DFT results

Formula, Space group, Case, Method, Remark, E_vac − EF [eV], lab value
NbSiC2, R3m, "(11-20) facet, film thickness 9.6 Å", GGA-PBEsol, -, 4.0, -
FeRu3, P63/mmc, "(0001) surface, 4.2 Å film", RPBE, doubtful, 4.7, -
TaTiSi2, R-3m, "(11-20) facet, film thickness 7.1 Å", GGA-PBEsol, -, 4.6, -
HfTiN2, P4/nmm, "(100) surface, 6.3 Å film", GGA-PBE, -, 3.5, -
Pt2STe, R3m, "sheet, 3-layer-thick film", LDA, doubtful, 4.8, -
BaHg, Pm-3m, "(110) facet, film thickness 11.6 Å", GGA-PBE, -, 2.6, -
AuCdSb, F-43m, "(110) surface, 11.8 Å film", PBE+D3(BJ), -, 4.5, -
pyrite PdSe2, -, "(010) facet, film thickness 12.5 Å", GGA-PBE, -, 4.7, "PdSe2 (puckered pentagonal layered, Pbca): work function 4.88 eV (film, 20 layers, Kelvin probe force microscopy)"
WC-type NbN, -, "(11-20) facet, film thickness 8.8 Å", rVV10, -, 4.4, NbN (phase not stated): work function 3.92 eV
fcc Cu, -, "(111) facet, film thickness 6.2 Å", GGA-PBE, -, 4.7, "work function 4.94 eV (single crystal, (111) face, clean surface)"
BiSbSTe2, -, "phosphorus-for-tellurium substitution (P_Te) (next to 2 Bi and 1 Sb) in a sheet, 12.5% P-doped", revPBE, doubtful, 4.4, -
NaCrSe2, R-3m, "(11-20) facet, film thickness 3.7 Å", r²SCAN, -, 4.3, -
CoB, Pnma, "(100) facet, film thickness 7.6 Å", rVV10, -, 4.7, -
PdNi, Pmmn, "(001) surface, 5.4 Å film", vdW-DF-cx, -, 4.6, -
CoNiSi4, Pmmn, "(100) surface, 5.6 Å film", LDA, -, 5.0, -
ZrTiSe4, -, sheet, LDA, -, 5.5, -
Ti, -, "(001) film, ca. 12 Å thick", GGA-PBEsol, -, 4.1, -
SnCSi6, R3m, "(11-20) facet, film thickness 7.5 Å", GGA-PBE, -, 4.5, -
Rh, -, "(110) film, roughly 8 Å in thickness, outermost Rh sites occupied by Cu", GGA-PBEsol, -, 4.9, -
ScSbSeTe2, R3m, "sheet, 3-layer-thick film", PBE+D3(BJ), doubtful, 5.7, -
ScPdZnAl, F-43m, "(110) facet, film thickness 4.5 Å", LDA, -, 3.7, -
O'3-NaNiO2, C2/m, "(100) surface, 7.5 Å film", GGA-PBEsol, -, 5.8, -
Ga6Se5S, -, "chlorine-for-selenium substitution (Cl_Se) (site 5 of 5) in a sheet, 1 of 15 replaced", PBE+D3(BJ), doubtful, 3.6, -
monoclinic CuF2, -, "(001) facet, film thickness 11.7 Å", RPBE, -, 7.1, -